Simulation summary

MgAl2S2Se2 (R-3m), -2.4% biaxial strain in the (0001) plane, other dimensions held by MACE-MPA-0+D3(BJ) (machine-learned potential) (remark: without LO-TO splitting) → highest phonon wavenumber at q = 0 (without LO–TO splitting) 585 cm⁻¹
Zn2NiH4 (Cmmm) by PET-OMat-S (machine-learned potential) (remark: without LO-TO splitting) → highest phonon wavenumber at q = 0 (without LO–TO splitting) 1886 cm⁻¹
HoOs₂Ge₂ (I4/mmm) by MACE-MPA-0 (machine-learned potential) (remark: without LO-TO splitting) → highest phonon wavenumber at q = 0 (without LO–TO splitting) 258 cm⁻¹
zinc-blende ZnS (F4̄3m), (001) in-plane biaxial strain of +1.2% by PBE (remark: without LO-TO splitting) → highest phonon wavenumber at q = 0 (without LO–TO splitting) 256 cm⁻¹ [observed: unstrained ZnS (F-43m): highest zone-centre phonon = 277 cm⁻¹ (Raman scattering at room temperature)]
HfTa₂TiO₈ (Cmmm) by SevenNet-l3i5 (machine-learned potential) (remark: without LO-TO splitting) → highest phonon wavenumber at q = 0 (without LO–TO splitting) 683 cm⁻¹
tetragonal rutile SnO₂, (110) in-plane biaxial strain of +2.4% by PBE (remark: without LO-TO splitting) → highest phonon wavenumber at q = 0 (without LO–TO splitting) 674 cm⁻¹ [observed: unstrained SnO2 (rutile, P42/mnm): highest zone-centre phonon = 782 cm⁻¹ (single crystal, B2g)]
BSbO4 (I-4) by LDA (remark: without LO-TO splitting) → highest phonon wavenumber at q = 0 (without LO–TO splitting) 944 cm⁻¹
CdInAlO₄ (R3m), ε_[0001] = -1%, uniaxial by PBEsol (remark: without LO-TO splitting) → highest phonon wavenumber at q = 0 (without LO–TO splitting) 684 cm⁻¹
BiTaF₈ (Cmmm) by PET-MAD-S 1.6+D3(BJ) (machine-learned potential) (remark: without LO-TO splitting) → highest phonon wavenumber at q = 0 (without LO–TO splitting) 698 cm⁻¹
MgCdMnO₃ (P3m1) by MACE-MPA-0 (machine-learned potential) (remark: without LO-TO splitting) → highest phonon wavenumber at q = 0 (without LO–TO splitting) 535 cm⁻¹
In₂O (Pn3̄m) by PET-OMat-S (machine-learned potential) (remark: without LO-TO splitting) → highest phonon wavenumber at q = 0 (without LO–TO splitting) 250 cm⁻¹
B₄P₂AsSb (Pmm2), ε_[001] = -1%, uniaxial by MACE-MPA-0 (machine-learned potential) (remark: without LO-TO splitting) → highest phonon wavenumber at q = 0 (without LO–TO splitting) 559 cm⁻¹